Simulation summary

MoO5Te (space group No. 11); r²SCAN+rVV10; magnetization M 0.00 μB per atom
AgGe4Lu7O20 (1 2 0) surface (space group No. 1); DFT (r2SCAN) (remark: may be polar); E_surf 1.11 J m⁻²
AlF4H2NaSr (space group No. 143); derived from HSE06, and from the study of self-trapping (r²SCAN+rVV10, with the carrier's self-interaction removed), with any spin-orbit correction; theoretical bandgap with any SOC correction, minus the depth of the hole polaron level 1.70 eV
thortveitite-type cadmium pyrovanadate; DFT (r2SCAN); formation energy from the elements -2.17 eV atom⁻¹
Rh4In3Al (space group P2/m); DFT (r2SCAN); mass density 10.34 g/cm3; E_compound − E_competing phases 39 meV atom⁻¹; cohesive energy 4.71 eV atom⁻¹; density of states at the Fermi level 0.29 per eV per atom
alpha-pentatantalum trisilicide (space group No. 140), face: (0 0 1), rich: Si; DFT (r2SCAN); E_surf of the energetically preferred (001) termination in the Si-rich limit 2.07 J m⁻²; (001) work function (most stable termination, Si-rich limit) 4.70 eV
IrOsSbTeSeS (space group Pc); DFT (r2SCAN); shear modulus of elasticity 99 GPa; elastic modulus 244 GPa
orthorhombic scandium tungstate; r²SCAN+rVV10; mass density 4.56 g/cm3; E_compound − E_competing phases 37 meV atom⁻¹; cohesive energy 6.77 eV atom⁻¹; vs experiment: density 4440 kg/m³, or 4.44 g/cm³
BeGa2O4 (space group No. 148); r²SCAN+rVV10; electron effective mass for density of states calculations 0.38 mₑ; DOS effective mass m_d* for holes 10.53 mₑ; minimum CB to CB+1 separation ΔE_min around the CBM 2.49 eV; electron effective mass in the lightest direction 0.37 mₑ; m*_e along the heaviest axis 0.39 mₑ; energy of the lowest opposite-spin conduction state above the conduction band minimum 0.00 eV
hexagonal Ge2Sb2Te5 (space group P-3m1); r²SCAN+D4; magnetization M 0.00 μB per atom
EuO4Sb (space group No. 14); DFT (r2SCAN); formation energy from the elements -2.33 eV atom⁻¹
Hg4SnSe6 (space group C222); r²SCAN+rVV10; formation energy from the elements -0.27 eV atom⁻¹
Hf2LaNaS6 (space group No. 12); DFT (r2SCAN); ⟨γ⟩_Wulff 0.30 J m⁻²; surface area fraction of the dominant form on the equilibrium crystal shape 44 %; equilibrium crystal shape (ECS) flatness 2.51; elongation of the equilibrium crystal habit 1.18; sphericity of the equilibrium crystal shape 0.76; formation energy of a 5 nm nanoparticle -1.828 eV atom⁻¹
HfHo2Ir2Re6Sc (10-11) surface (space group No. 156); DFT (r2SCAN); E_surf 2.63 J m⁻²
BNTi3 (space group No. 31); DFT (r2SCAN); mass density 4.81 g/cm3; cohesive energy 6.21 eV atom⁻¹; density of states at the Fermi level 0.532 per eV per atom
SiW2 (space group No. 129); DFT (r2SCAN); atomic volume 14.7 Å³ per atom
chalcopyrite cadmium silicon arsenide (space group No. 122); r²SCAN with spin-orbit coupling; split-off energy Δ_0 at the VBM in r²SCAN 0.294 eV; VB-edge spin splitting Δ_v from r2SCAN 10 meV; coefficient of the k-linear term in the valence-band-edge spin splitting calculated with r2SCAN 0.34 eV Å; Rashba contribution to the spin texture at the valence band edge (r2SCAN) 0.00 %; uniaxial share of the spin texture around the valence band maximum, calculated with r2SCAN 50 %
CuNbO3 (space group No. 161); r²SCAN+U; atomic volume 11.2 Å³ per atom; vs experiment: CuNbO3 (C2/m): volume 13.54 Å³/atom (diffraction)
NbCuAg (space group P-6m2); RPBE; E_ad of O using RPBE -1.04 eV
Ga2IrMn (space group No. 139); DFT (r2SCAN); shear modulus of elasticity 58 GPa; elastic modulus 154 GPa
RbGdHfO4 (space group P-421m); hybrid DFT (HSE06); theoretical electronic band gap 5.11 eV
ilmenite sodium antimonate (space group No. 148); DFT (r2SCAN); mass density 4.93 g/cm3; vs experiment: density 4.82 g/cm³ (brizziite, specific gravity)
CaMg4Te5 (10-14) surface (space group No. 166); r²SCAN+rVV10; E_surf 0.56 J m⁻²
MgSeO3·3H2O (space group P213); DFT (r2SCAN); atomic volume 10.1 Å³ per atom
thallium(I) hexafluorosilicate (space group No. 186); DFT (r2SCAN); bulk elastic modulus 29 GPa
CsBa2Nb3O10 (space group P4/mmm); DFT (r2SCAN); bulk elastic modulus 95 GPa
AlBeNaTe3 (1 1 1) surface (space group No. 9); r²SCAN+rVV10; E_surf 0.42 J m⁻²
AsB2P (space group No. 26); hybrid DFT (HSE06); theoretical electronic band gap 1.49 eV
Mg2Nb2O7 (space group P1), no spin; r²SCANh; atomic volume 12.7 Å³ per atom
AcBrS (space group No. 166); r²SCAN+rVV10; magnetization M 0.00 μB per atom
K2LiO4V (space group No. 12); DFT (r2SCAN); bulk elastic modulus 41 GPa
AgCdTe2Tl (0 1 0) surface (space group No. 62); r²SCAN+rVV10; E_surf 0.40 J m⁻²